Simulation summary

PBE0@PBE predicts that a 2D form of 1T-hafnium(IV) selenide (1-layer) has an ionization potential of 6.27 eV. DFT (PBEsol) predicts that the (100) facet of MnCoSi (manganese cobalt silicide) (space group Pnma, orthorhombic) (t_film = 8.4 Å) has a calculated bandgap of 0.00 eV. SCAN gives the (111) surface of Au3Cu (space group Pm-3m) (6.9 Å film) a vacuum work function of 5.28 eV. DFT (PBEsol) gives the (110) facet of PdNi₃ intermetallic (space group Pmmm, orthorhombic) (t_film = 4.1 Å) a magnetization M of 0.62 μB per atom. r²SCAN+rVV10 predicts that MgZnI₄ (magnesium zinc iodide) (space group P2/m, monoclinic) (remark: doubtful: it includes the strain energy of another functional's geometry) has an E_f of -1.15 eV atom⁻¹. DFT (PBE) gives a 2D form of WMoS₄ (tungsten molybdenum sulfide) an ionization potential of 5.72 eV. DFT (PBEsol) gives the neutral point defect Vac_{Ga} in AlGa₂N₃ (aluminum gallium nitride) (space group Imm2, orthorhombic) (supercell size: 30 atoms) a calculated widest DOS gap near the Fermi level EF of 1.822 eV and a calculated energy gap between occupied and unoccupied states of 0.384 eV. When AlGa2N3 (alloy, P63mc) is measured, the band gap is 4.09 eV (film, photoluminescence peak). DFT (PBEsol) gives KTiZr₂O₆ (potassium titanium zirconium oxide) (space group Amm2, orthorhombic) a magnetization M of 0.10 μB per atom.